First-principles data

formula	space group	case	theory	V/N [Å^3/atom]	observed
layered perovskite RuSr2O4	I4/mmm	-	PET-OMat-S (machine-learned potential)	14.0	volume 13.63 Å³/atom (295 K, diffraction)
RuTiBa2O6	P4/mmm	-	CHGNet 0.3.0 (machine-learned potential)	13.2	-
hexagonal delafossite ScCuO2	-	-	DFT-LDA	12.2	volume 12.79 Å³/atom (250 K, diffraction)
Sn4S2SeTe	Pmmm	-	DFT (PBE)	27.8	-
Cu7Ni	Fm-3m	-2.4% biaxial strain in the (001) plane	EAM (force field)	11.6	-
alpha-AgSbS2	C2/c	-	DFT (PBE)	24.7	volume 23.17 Å³/atom (diffraction)
SnHfO4	Cmmm	-	PET-OMAD-S (machine-learned potential)	12.3	-
MoZrSi4	P2	-0.8% biaxial strain in the (010) plane	MACE-MPA-0 (machine-learned potential)	14.8	-
Co3PdB2	Fmm2	+1.5% uniaxial strain along [001]	PET-OMat-S (machine-learned potential)	9.6	-
CdSiCSe	P3m1	-	MACE-MPA-0 (machine-learned potential)	19.9	-
In2PAs	Pmm2	-	PET-OMAD-S+D3(BJ) (machine-learned potential)	26.0	-
PtSi	Pmmn	-	MACE-MPA-0 (machine-learned potential)	14.4	PtSi (Pnma): volume 14.79 Å³/atom (diffraction)
HfZrTi2Si4	Pmmm	at 6 GPa	DFT (PBEsol)	15.0	-
α-PbCsI3	-	at 1 GPa	DFT (PBEsol)	46.7	PbCsI3 (Pnma) at ambient pressure: volume 44.39 Å³/atom (293 K, diffraction)
Al2Ti4CN	P-3m1	-	PET-MAD-S 1.6 (machine-learned potential)	13.5	-
spinel Co3S4	-	-0.75% uniaxial strain along [001]	DFT (PBEsol)	13.6	unstrained Co3S4 (Fd-3m): volume 14.91 Å³/atom (diffraction)